Simulation summary

formula & space group & theory & remark & result & measured \\
\hline
ordered Hg$_{0.5}$Zn$_{0.5}$Te & P$\bar{4}$m2 & r²SCAN & - & compression modulus 45 GPa & - \\
molybdenum(V) oxide (Mo$_{2}$O$_{5}$) & Cmmm & the learned potential PET-MAD, at its own relaxed structure and not DFT's & - & V$_{0}$ (MLIP-relaxed structure) 13.07 Å^3/atom; formation energy from a machine learning potential at its own optimized geometries -2.052 eV per atom; energy relative to competing phases from a machine-learning potential at its own optimized geometries 50 meV atom⁻¹ & - \\
santarosaite (copper metaborate) & - & r2SCANh & - & r2SCANh band gap 2.93 eV; r²SCANh direct–fundamental gap difference 0.01 eV & optical gap 4.0 eV (roughly, the edge of charge-transfer absorption, at an unstated temperature) \\
Mn$_{2}$KAsTe & I4mm & r2SCAN+rVV10 & - & density ρ 4.52 g cm⁻³; ΔE vs. competing phases -4 meV atom⁻¹; cohesive energy 3.43 eV per atom & - \\
CrVO(PO4) & C2/c & r²SCAN & - & rigidity modulus 96 GPa; Young's modulus E 244 GPa & - \\
NiY$_{2}$F$_{8}$ & C2/m & r2SCAN+U & the magnetic order is undecided & maximum local moment m$_{max}$ 1.74 μB; saturation magnetic polarisation J$_{s}$ 0.00 T; energy by which FM order is favored over the best competing order 0.0 meV per magnetic atom & - \\
Cu3Te & Cm & the learned potential PET-MAD, at its own relaxed structure and not DFT's & - & V$_{0}$ (MLIP-relaxed structure) 17.59 Å^3/atom; formation energy from a machine learning potential at its own optimized geometries 0.002 eV per atom; energy relative to competing phases from a machine-learning potential at its own optimized geometries 56 meV atom⁻¹ & - \\
calcium acetylide-II & C2/c & HSE06 & - & computed energy band gap 3.2 eV & - \\
YCoMnF7 & Pna21 & r2SCAN+U & - & density ρ 4.45 g cm⁻³; ΔE vs. competing phases 28 meV atom⁻¹ & - \\
Lu$_{2}$Sr$_{2}$O$_{5}$ & P2$_{1}$/m & r²SCAN & - & E$_{form}$ -3.4 eV per atom & - \\
lanthanum difluoride (LaF$_{2}$) & I4/mmm & r²SCAN & - & rigidity modulus 28 GPa; Young's modulus E 75 GPa & - \\
Sn$_{3}$Hf$_{5}$Ba & C2/m & r²SCAN & - & density ρ 9.80 g cm⁻³; ΔE vs. competing phases 93 meV atom⁻¹; cohesive energy 5.20 eV per atom; N(E$_{F}$) 0.60 per eV per atom & - \\
Cr$_{2}$CoCuTe$_{6}$ & Cm & r2SCAN+rVV10 & - & volume 25 Å^3/atom & - \\
ordered V$_{3}$In$_{0.5}$Ga$_{0.5}$ & Pm$\bar{3}$ & r²SCAN & - & maximum local moment m$_{max}$ 1.38 μB; saturation magnetic polarisation J$_{s}$ 0.00 T; modulus of the electron spin polarization P(E$_{F}$) 0.00 %; energy by which FM order is favored over the best competing order -59 meV per magnetic atom & - \\
V$_{2}$La$_{2}$Ge$_{3}$ & P2/m & r²SCAN & - & volume 21 Å^3/atom & - \\
YGe$_{3}$N$_{5}$ & Pna2$_{1}$ & r²SCAN & - & volume 13 Å^3/atom & - \\